[rVV10] Se2 Te4 Zr3 (P-3m1): density of states within about 0.2 eV of the Fermi energy = 0.315 states/eV per atom, Voigt–Reuss–Hill shear modulus = 19.97 GPa, Young's modulus (Voigt–Reuss–Hill average) = 49.37 GPa, C11 = 78.78 GPa, C12 = 17.47 GPa, C13 = 14.09 GPa
[BEEF-vdW] LaInZnTe3 (Cmcm): theoretical minimum direct band gap = 1.328 eV
[MACE-MPA-0 (machine-learned potential)] Cr2 Ga2 Lu1 (I4/mmm): average volume per atom = 16.9 Å^3/atom
[r2SCAN] FeCu3 (I4/mmm): compression modulus = 157 GPa
[PBEsol] O1 Si1 Ti3 (Pm-3m) (remark: without LO-TO splitting): ω_max(Γ) = 650 cm⁻¹
[M06-SX] Ba4 H10 Sn1 (I4/m): theoretical minimum direct band gap = 2.044 eV
[r2SCAN] Pu1 Rh3 (Pm-3m), +3.6% biaxial strain in the (111) plane (remark: doubtful): density of states within about 0.2 eV of the Fermi energy = 2.582 states/eV per atom, total energy per atom referenced to zero strain = 34.01 meV atom⁻¹
[PBEsol] Ag1 Ba2 F2 Li1 Te2 (P-4m2): theoretical minimum direct band gap = 1.998 eV
[PBEsol+DMFT] Pd3 Rh3 Sc1 Y5 (Imm2): long-time d-shell moment in the paramagnet (maximum over sites) = 0.045 Bohr magnetons, maximum instantaneous local moment of a d shell = 1.175 Bohr magnetons, quasiparticle mass renormalization = 1.036
[PET-MAD-S 1.6 (machine-learned potential)] B4NP2As (P3m1), at 2.5 GPa: average volume per atom = 10.6 Å^3/atom
[PBEsol] B1 InN, -2.4% biaxial strain in the (001) plane: average volume per atom = 12.2 Å^3/atom; vs observed: unstrained InN (P63mc): volume 15.39 Å³/atom (diffraction)
[PBEsol] Ag1 Co1 Pt4 Ru2 (P4/mmm): C13 = 197.4 GPa, C33 = 363.9 GPa, C44 = 124.4 GPa, maximum local spin moment = 1.910 Bohr magnetons, VRH Poisson's ratio = 0.315, longitudinal sound speed in the polycrystalline material = 4.893 km/s
[HSEsol] La3 Mg3 Pd1 Pt2 (P-62m), +1% biaxial strain in the (0001) plane: theoretical electronic band gap = 0.00 eV
[HSE06] Mg1 Pb1 Se2 (Pmc21): density = 5.095 g/cm3, nearest-neighbor distance averaged over all atoms = 2.644 Å, lattice constant a = 4.297 Å, b-axis lattice constant = 9.119 Å, lattice parameter c = 6.478 Å, mean distance between the magnesium site and the 4 closest atoms = 2.586 Å
[revPBE0] Ge1 I3 (R-3), on the lattice of SiI3: theoretical minimum direct band gap = 3.692 eV
[r2SCAN] Be1 Hg2 Te3 (Cmc21) (remark: doubtful: two programs disagree under PBEsol): extinction coefficient κ (λ = 589 nm) = 0.684
[PBEsol] Co1 Mn1 Ni2 (I4/mmm): ΔE_f = 0.00 eV/atom
[PBEsol] Co3Pd2 (P4/mmm), on the lattice of Co3Ni2: isotropic aggregate V_S = 3.790 km/s, Debye characteristic temperature from elastic data = 579.2 K
[BEEF-vdW] Pt2 Se3 (R-3m): ΔE_f = -0.31 eV/atom
[PBEsol] Cr1 Sb2 (Pnn2), -1% uniaxial strain along [100]: net magnetization = 0.00 Bohr magnetons per atom; vs observed: unstrained Cr1 Sb2 (I4/mcm): saturation moment per atom 0.4 μB (saturation moment)
[PBEsol] Ir1 Pt5 (C2/m), at 12 GPa: theoretical electronic band gap = 0.00 eV
[PBEsol] Co1 Ru5 Sn6 (C2/m), +2.4% biaxial strain in the (001) plane: lattice constant a = 11.13 Å, b-axis lattice constant = 8.838 Å, lattice parameter c = 5.316 Å, density = 9.167 g/cm3, nearest-neighbor distance averaged over all atoms = 2.659 Å, smallest first-neighbour distance of ruthenium = 2.622 Å
[PBEsol] Bi1 O2 P1 Sr5 (Cm): theoretical electronic band gap = 1.02 eV
[HSE12] C2 F2 O4 Xe1 (C2/m), -4.5% biaxial strain in the (100) plane, other dimensions held: theoretical electronic band gap = 5.22 eV